Calculated properties

monoclinic ZnNiSb2F16 (P2_1/c, monoclinic) / r2SCAN+rVV10 / volume per atom: 13.0 Å^3/atom
1 µm layer of doped (1 × 10¹⁵/cm³) GeSi / PBE bands matched to HSE06, with golden-rule ionisation and PBE phonon scattering in an energy-diffusion equation / field strength for a hole impact ionisation rate of 10⁴ per cm: 0.285 MV/cm
TlScSe2 (P63/mmc), no spin / r2SCAN+rVV10 / calculated direct gap E_g^dir: 1.47 eV
SrO2 (I4/mmm) / DFT-r2SCAN / net magnetization: 0.00 μB per atom
solid solution of 40 mol% CuGaS2 in CuGaSe2, Zn-doped at a level of 10^20.55 cm⁻³, after growth at 950 °C with anion share 1 and Cu share 1 / VASP (PBEsol) / acceptor depth: 0.0585 eV / solute supersaturation Δμ: -0.280 eV
orthorhombic CdBrCl (Pna2_1, orthorhombic), H at an interstitial site / r2SCAN+rVV10, against HSE06's band edges / acceptor ionization energy: 3.21 eV
rhombohedral BiBO3 (R-3c, rhombohedral) / DFT-r2SCAN / net magnetization: 0.00 μB per atom
(101)-oriented orthorhombic Li2BaGe surface (Pmmn, orthorhombic) / DFT-PBE / surface energy σ: 0.44 J/m^2
orthorhombic ThBrF3 (Pnma, orthorhombic), gap: HSE06 / the Bethe-Salpeter equation (on r2SCAN's bands, from HSE06's gap) / excitation energy of the lowest bright exciton (using the HSE06 band gap): 4.38 eV
Lu4In2Se7 (Amm2), (010) surface / r2SCAN+rVV10 / ionization potential: 4.57 eV
tetragonal Y4Ti3WSi4 (P-42m, tetragonal) / DFT-r2SCAN / density: 5.43 g/cm3 / formation energy ΔE_cp relative to the most competing phases: 18 meV/atom / E_coh: 5.46 eV atom⁻¹
orthorhombic SrCa2Pd (Cmcm, orthorhombic) / DFT-r2SCAN / net magnetization: 0.00 μB per atom
Be–S center in Ga21In15N36 (layer thickness 10 nm) / HSE06 multiphonon and radiative capture coefficients in Shockley-Read-Hall statistics / log10 of the nonradiative SRH lifetime: -6.31 s
PaB2 (P6/mmm) / DFT-PBE / volume per atom: 12.0 Å^3/atom
Pb2TeSe (R-3m) / DFT-HSE06 / calculated band gap E_g: 0.94 eV [measured: PbSe0.5Te0.5 (alloy, Fm-3m): band gap = 0.3 eV (300 K, optical gap)]
orthorhombic W2CoB2 (Immm, orthorhombic) / DFT-r2SCAN / net magnetization: 0.00 μB per atom
tetragonal LaOsGe (P4/nmm, tetragonal) / DFT-r2SCAN / volume per atom: 22.3 Å^3/atom
monoclinic TbCuS2 (P2_1/c, monoclinic) / DFT-r2SCAN / volume per atom: 18.6 Å^3/atom [measured: volume = 18.56 Å³/atom (diffraction)]
As on strained Ge(111) (ε = +0.5%) / VASP (PBE) / energy of grafting: 0.0310 eV per site / ionisation energy: 4.77 eV / electron affinity energy: 4.71 eV
rhombohedral KBrF6 (R-3m, rhombohedral) / DFT-r2SCAN / density: 3.20 g/cm3 / E_coh: 2.49 eV atom⁻¹
1:1:1 F/H/OLi-terminated Si(111) surface (ε = +3%) / our DFT code (LDA) / energy of grafting: -0.889 eV per site / ionisation energy: 3.71 eV
Hf2Te (P4/nmm) / DFT-r2SCAN / density: 10.56 g/cm3 / formation energy ΔE_cp relative to the most competing phases: 14 meV/atom / E_coh: 5.57 eV atom⁻¹ / DOS(E_F): 0.56 per eV per atom
(11-1)-oriented monoclinic YBiO4 surface (P2/c, monoclinic) / r2SCAN+rVV10 / semi-local DFT ionization potential (IP): 7.34 eV / electron affinity (semilocal DFT): 6.15 eV
hexagonal Laves phase ScRu2 / DFT-r2SCAN / net magnetization: 0.00 μB per atom